Relaxed structures from a DFT study of H on O's site in Al2O3 (R-3c)

They can include metastable forms and reference structures, such as a clean host or a free molecule. Learned potentials proposed many of the starting structures, and made any amorphous part.

A periodic cell (Al32HO47, charge -1), relaxed in r2SCAN with forces of up to 0.40 eV/Å left:
80
Lattice="-4.7595 -8.2436 0 -9.5189 0 0 -4.7595 -2.7479 -8.6638" pbc="T T T"
Al -14.288 -8.229 -8.436
Al -9.532 -8.232 -8.44
Al -11.912 -4.092 -8.397
Al -7.143 -4.116 -8.425
O -15.913 -8.295 -7.667
O -13.379 -9.608 -7.579
O -8.637 -9.606 -7.618
O -11.196 -8.33 -7.604
O -8.793 -6.755 -7.588
O -13.549 -6.737 -7.6
O -10.977 -5.479 -7.573
O -6.223 -5.493 -7.592
O -13.57 -4.2 -7.564
O -8.788 -4.228 -7.595
O -11.15 -2.609 -7.632
O -6.441 -2.618 -7.592
Al -7.121 -6.937 -6.753
Al -11.907 -6.854 -6.739
Al -9.554 -2.753 -6.729
Al -4.826 -2.68 -6.708
Al -11.965 -9.591 -6.271
Al -14.285 -5.484 -6.264
Al -9.473 -5.522 -6.26
Al -16.883 -9.913 -5.971
H -11.975 -3.462 -5.904
O -15.069 -9.784 -5.395
O -10.393 -9.647 -5.404
O -12.682 -8.136 -5.423
O -7.88 -8.134 -5.415
O -15.197 -6.882 -5.428
O -10.452 -6.873 -5.424
O -12.653 -5.676 -5.396
O -7.829 -5.621 -5.424
O -5.504 -4.007 -5.432
O -8.058 -2.727 -5.414
O -10.054 -4.097 -5.331
Al -14.321 -8.266 -4.585
Al -9.537 -8.24 -4.582
Al -11.807 -4.214 -4.597
Al -7.133 -4.109 -4.577
Al -4.731 -2.692 -4.161
Al -11.929 -6.898 -4.094
Al -7.146 -6.863 -4.112
Al -9.494 -2.765 -4.089
O -6.231 -8.245 -3.258
O -8.792 -6.959 -3.259
O -11.17 -5.403 -3.252
O -6.404 -5.38 -3.258
O -3.821 -4.108 -3.304
O -11.176 -2.858 -3.281
O -6.396 -2.846 -3.253
O -10.995 -8.227 -3.238
O -13.568 -6.986 -3.244
O -8.566 -4.113 -3.224
O -8.798 -1.263 -3.248
O -4.055 -1.223 -3.22
Al -9.515 -5.489 -2.407
Al -4.753 -5.478 -2.431
Al -7.136 -1.366 -2.397
Al -2.393 -1.367 -2.412
Al -14.275 -8.227 -1.923
Al -9.533 -8.224 -1.922
Al -11.905 -4.116 -1.945
Al -7.134 -4.106 -1.931
O -12.633 -8.338 -1.077
O -7.875 -8.342 -1.083
O -10.245 -6.738 -1.099
O -5.507 -6.744 -1.099
O -12.831 -5.481 -1.108
O -8.06 -5.484 -1.086
O -10.24 -4.201 -1.127
O -5.486 -4.216 -1.094
O -7.868 -2.622 -1.076
O -3.115 -2.631 -1.099
O -10.449 -1.361 -1.091
O -5.686 -1.363 -1.083
Al -7.149 -6.859 -0.246
Al -11.892 -6.833 -0.169
Al -9.525 -2.733 -0.242
Al -4.767 -2.729 -0.242
